PdAl2 [Fm-3m] was studied in DFT-PBE, where its cell volume per atom equals 17.5 Å³/atom.

Within PET-OMat-S (machine-learned potential), HfMoCN [Pm, no. 6] (+1% equibiaxial strain in (001)) is found to have a cell volume per atom of 12.1 Å³/atom.

Within DFT (LDA), W₃MoS₆Se₂ [P3m1, no. 156] is found to have an orientationally averaged effective hole mass (harmonic average) of 0.720 m_e.

SiGe [P3̄m1, no. 164] (uniaxial strain ε = -1.5% along [0001]) was studied in DFT (LDA), where its lowest Γ-point phonon frequency excluding acoustic modes (imaginary reported as negative) equals 62.43 cm-1.

In the lab, NaInS2 (rhombohedral layered, R-3m) shows a highest zone-centre phonon of 293 cm⁻¹ (film, 300 K, Raman). Within DFT-r2SCAN, NaInS2 [Pna21] (remark: without LO-TO splitting) is found to have a maximum zone-center phonon frequency (no LO-TO splitting) of 346 cm-1.

Within optB88-vdW, ZrN [P6₃/mmc, no. 194] (-3% equibiaxial strain in (0001)) (remark: doubtful) is found to have a mean Fermi speed of 4.822 10⁵ m/s.

Within AM05, Zr₃Si₃N₈ [R3, no. 146] (remark: doubtful: it includes the strain energy of another functional's geometry) is found to have a formation energy per atom of -1.30 eV per atom.

ZrTa₂C₃ [P3̄m1, no. 164] (+2.4% [0001] uniaxial strain, lateral dimensions fixed) was studied in DFT-PBEsol, where its DOS near E_F (about ±0.2 eV) equals 0.297 states/eV per atom, its strain energy per atom equals 10.89 meV per atom and its stress along the uniaxial loading direction (positive for tension) equals 12.47 GPa.

Within r2SCAN+D3(BJ), LiHgP [F4̄3m, no. 216] is found to have a formation energy per atom of -0.36 eV per atom.

RhCu₂ [P3̄m1, no. 164] was studied in DFT-PBEsol, where its formation energy per atom equals 0.05 eV per atom.

RuCoNiAl₆ [P3̄m1, no. 164] was studied in DFT-PBEsol, where its a equals 4.020 Å, its lattice parameter c equals 19.73 Å, its crystal density equals 4.577 g/cc, its mean distance to the closest neighbouring atom equals 2.439 Å, its shortest Ru nearest-neighbour distance equals 2.477 Å and its largest Ru–ligand distance in the first coordination shell equals 2.550 Å.

Within DFT-PBE, Ag₂ZnO₂ [P2₁/c, no. 14] (-1% equibiaxial strain in (100)) is found to have an a of 8.474 Å, a b-axis length of 5.710 Å, a lattice parameter c of 6.171 Å, a crystal density of 6.967 g/cc, a mean distance to the closest neighbouring atom of 2.056 Å and a shortest O nearest-neighbour distance of 1.948 Å.

Within PBE+D3, In2AlN2As [P3m1] is found to have a cell volume per atom of 17.5 Å³/atom.

ScAlN2 [R-3m] was studied in AM05, where its theoretical smallest valence-to-conduction band gap at the same k-point equals 1.458 eV.

In₃ScN₄ [P4̄3m, no. 215] was studied in DFT-HSE06, where its theoretical smallest valence-to-conduction band gap at the same k-point equals 1.880 eV.

SrFBr [P6₃/mmc, no. 194] was studied in DFT-PBEsol, where its lowest Γ-point phonon frequency excluding acoustic modes (imaginary reported as negative) equals 67.02 cm-1.